First-principles data

Calculations on a neutral In vacancy (V_In) (site 5 of 5) in monoclinic In₅P₂As₃ (space group Cm, no. 8) (30-atom simulation cell) with SCAN+rVV10 (remark: doubtful: the moment doesn't fit the electron count, so bands are partly filled on this k-mesh) yield a calculated E_gap (HOMO-LUMO) of 0.000 eV. When undoped CuSbS2 (Pnma) is measured, the band gap is 1.5 eV (approximate). Calculations on a C-for-S substitution (C_S) (3-fold site) in chalcostibite copper antimony disulfide (6.25% C doping) with DFT-HSE06 (remark: doubtful: the cells may differ in a second way, such as a distortion that only some of them made, so their differences needn't come from the stated change) yield a calculated width of the largest electronic gap close to E_F of 1.163 eV. Calculations on the (11-20) surface of Sr6Pt2Au (space group P-31m) (14.8 Å film) with r²SCAN+SOC (remark: doubtful) yield an electronic density of states near the Fermi level (within about 0.2 eV) of 0.502 states/eV per atom. Calculations on a (110) slab of orthorhombic Mg₄La₂AuAg (space group Amm2, no. 38) (6.0 Å thin film) with TM (remark: doubtful) yield an electronic density of states near the Fermi level (within about 0.2 eV) of 0.842 states/eV per atom. Calculations on tetragonal RuAl₂ (space group I4/mmm, no. 139) with mTASK (remark: doubtful: the gap is so narrow that the bands may be crossed or inverted) yield a calculated lowest direct band-gap energy E_dir of 0.770 eV. Calculations on tetragonal MnAgAl₂ (space group P4/mmm, no. 123) with DFT (LDA) yield a magnetic moment per atom of 0.53 μ_B/atom. Calculations on hexagonal MoRu₄Co (space group P6̄m2, no. 187) with DFT-r2SCAN yield a unit-cell parameter a of 2.707 Å, a unit cell dimension c of 12.75 Å, a density ρ of 11.48 g/cm^3, a mean nearest-neighbor separation of 2.606 Å and a minimum nearest-neighbour distance of 2.559 Å. Calculations on a Nb-for-Mo substitution (Nb_Mo) in tetragonal TiVMo₂O₁₀ (space group P4, no. 75) (1 in every 4 substituted) with DFT-HSE06 yield a cell spin magnetic moment of 1 Bohr magnetons and a largest local magnetic moment (spin contribution) of 0.537 Bohr magnetons. Calculations on a Ta-for-Zr substitution (Ta_Zr) (site 1 of 3) in monoclinic Zr₅Ga₂C₃ (space group C2/m, no. 12) (1 in every 15 substituted) with DFT (LDA) yield an electronic density of states near the Fermi level (within about 0.4 eV) of 0.345 states/eV per atom. Calculations on the (110) surface of Ta2Nb5 (space group I4/mmm) (9.3 Å film) with DFT-HSE06 yield a work function φ of 4.79 eV. Calculations on a F-for-O substitution (F_O) (site 15 of 15) in orthorhombic Al₁₀Ge₂O₁₉ (space group Cmc2₁, no. 36) (1 in every 38 substituted) with SCAN+rVV10 yield a cell spin magnetic moment of 1 Bohr magnetons and a largest local magnetic moment (spin contribution) of 0.342 Bohr magnetons. Calculations on a (112̄0) slab of rhombohedral CdInSbSe (space group R3m, no. 160) (6.7 Å thin film) with HSEsol yield a calculated band gap of 1.57 eV. With r²SCAN+D3(BJ)-ATM, we obtain for the (010) surface of TiTaO4 (space group P2/c) (5.6 Å film) an E_vac − E_CBM of 3.89 eV. Calculations on a Nb-for-Ti substitution (Nb_Ti) in tetragonal TbTi₂Ga₄ (space group I4/mmm, no. 139) (1 in every 8 substituted) with v2-sregTM yield an electronic density of states near the Fermi level (within about 0.4 eV) of 1.020 states/eV per atom, a spin polarization near the Fermi level of -28.25 %, a cell spin magnetic moment of 24.26 Bohr magnetons and a largest local magnetic moment (spin contribution) of 5.872 Bohr magnetons. Calculations on a (100) film of Ni2Si (about 8 Å thick) with DFT-PBEsol yield an electronic density of states near the Fermi level (within about 0.2 eV) of 0.387 states/eV per atom. Calculations on a Si-for-In substitution (Si_In) in rhombohedral InGaF₆ (space group R3̄, no. 148) (1 in every 4 substituted) with DFT-r2SCAN (remark: doubtful) yield a cell spin magnetic moment of 0.381 Bohr magnetons and a largest local magnetic moment (spin contribution) of 0.020 Bohr magnetons. With DFT-r2SCAN, we obtain for a (010) slab of monoclinic BiIn₃S₆ (space group P2₁/m, no. 11) (7.7 Å thin film) a mean nearest-neighbor separation of 2.481 Å, a height difference between the highest and lowest nuclei in the film of 7.711 Å and a minimum nearest-neighbour distance of 2.406 Å. Calculations on a neutral N vacancy (V_N) in anti-ReO3-type sodium nitride (32-atom simulation cell) with r²SCAN+D3(BJ) yield an electronic density of states near the Fermi level (within about 0.4 eV) of 0.212 states/eV per atom. Calculations on Fe substituting for Mo in La2MoO5 (space group I4/m) (1 in 4) with vdW-DF-cx yield a calculated E_gap (HOMO-LUMO) of 0.000 eV. In experiments on InP (P63mc), the band gap is 1.42 eV (nanostructure, 300 K, photoluminescence). Calculations on a Na-for-In substitution (Na_In) in wurtzite indium phosphide (1 in every 18 substituted) with revPBE0 (remark: doubtful: the k-mesh, or the interpolation on it, may be too coarse) yield a calculated width of the largest electronic gap close to E_F of 1.131 eV, a cell spin magnetic moment of 2 Bohr magnetons and a largest local magnetic moment (spin contribution) of 0.187 Bohr magnetons. With DFT-HSE06, we obtain for rhombohedral HfV₂MoO₆ (space group R3, no. 146) (remark: doubtful) a magnetic moment per atom of 0.20 μ_B/atom. Calculations on monoclinic RuIr₃Co (space group C2/m, no. 12) with vdW-DF2 yield an electronic density of states near the Fermi level (within about 0.2 eV) of 1.049 states/eV per atom, a spin polarization near the Fermi level of -5.16 % and a largest local magnetic moment (spin contribution) of 1.512 Bohr magnetons. Calculations on orthorhombic Y₈C₂BiSb₃ (space group Amm2, no. 38) with HSEsol+SOC (remark: doubtful: it includes the strain energy of another functional's geometry) yield an Y₄CSb₂–Y₄CBi₂ mixing energy (I4/mmm endmembers as reference) of 0.436 meV/atom. Calculations on a P-for-S substitution (P_S) (next to 1 Cd and 3 Mg) in triclinic Mg₃Cd₄S₄Se₃ (space group P1, no. 1) (1 in every 8 substituted) with GW (G0W0@r²SCAN) yield a calculated width of the largest electronic gap close to E_F of 1.265 eV and a calculated E_gap (HOMO-LUMO) of 1.012 eV. With DFT-r2SCAN, we obtain for orthorhombic Sc₅Si₂As (space group Fmmm, no. 69) an electronic density of states near the Fermi level (within about 0.4 eV) of 1.093 states/eV per atom. Calculations on an Ag-for-Cu substitution (Ag_Cu) in tetragonal Cu₂SiTe₄ (space group P4̄2m, no. 111) (1 in every 8 substituted) with BEEF-vdW yield an electronic density of states near the Fermi level (within about 0.4 eV) of 0.671 states/eV per atom. Calculations on tetragonal VW₃Cr₄ (space group P4/mmm, no. 123) with DFT-PBEsol yield a B_0 of 285 GPa. Calculations on rhombohedral cobalt(II) selenide (space group R3̄m, no. 166) with r²SCAN+rVV10 yield an electronic density of states near the Fermi level (within about 0.2 eV) of 0.909 states/eV per atom and a mean Fermi velocity ⟨v_F⟩ of 3.214 10⁵ m/s. Calculations on a (101̄1) slab of rhombohedral Mn₃Ga₄ (space group R3̄m, no. 166) (10.6 Å thin film) with r²SCAN+rVV10 yield a work function φ of 4.29 eV. With DFT-PBEsol, we obtain for a Fe-for-Hf substitution (Fe_Hf) in AlB2-type hafnium diboride (1 in every 8 substituted) a spin polarization near the Fermi level of -9.75 %. Calculations on monoclinic Y₄P₂TeSe (space group C2/m, no. 12) with DFT-r2SCAN yield a ΔE_f of -1.93 eV per atom. Calculations on a two-dimensional crystal of monoclinic As₂S₂Se (space group P2₁/c, no. 14) (1-layer slab) with HSE06+D3 yield an E_vac − E_CBM of 3.26 eV.